Simulation summary

Formula, Space group, System, Functional, Average volume per atom [Å³/atom], measured
orthorhombic Sn8AuAg, No. 21, -, optB88-vdW, 26.5, -
monoclinic RuTa5, No. 12, -3% uniaxial strain along [010], PET-OMat-S (machine-learned potential), 17.3, -
MgTi2Sn, P4/mmm, -, optB86b-vdW, 18.5, -
orthorhombic Zn4AuNi3Sr2, No. 38, -, r2SCAN, 18.4, -
CuAl5, P4/mmm, -, EAM (force field), 15.9, -
orthorhombic InCu3Mg2, No. 65, -, PET-OMat-S (machine-learned potential), 15.9, -
cubic CoCr2, No. 227, -0.5% biaxial strain in the (111) plane, LDA, 10.7, -
PbZn3SSe3, Pmm2, -, r2SCAN, 25.2, -
Cs2SnSe3, Cmcm, -, AM05, 39.0, Cs2SnSe3 (C2/m): volume = 41.20 Å³/atom (diffraction)
Ge4Se3Te, Cmmm, -, r2SCAN, 23.3, -
tetragonal ordered Sn0.2Si0.8C, No. 119, -, PET-OMAD-S (machine-learned potential), 11.3, -
rhombohedral Ru3WSi4, No. 146, -, GAM, 12.8, -
rutile IrO2, -, -2% uniaxial strain along [100], revTPSS, 10.8, unstrained IrO2 (P42/mnm): volume = 10.68 Å³/atom (diffraction)
beta-SeO2, -, -, r2SCAN+D3(BJ), 14.2, "SeO2 (P42/mbc): volume = 14.65 Å³/atom (173 K, diffraction)"
orthorhombic GaInTe3, No. 36, -, rVV10, 33.5, -
cubic SnCu4In, No. 216, -, vdW-DF-cx, 15.0, -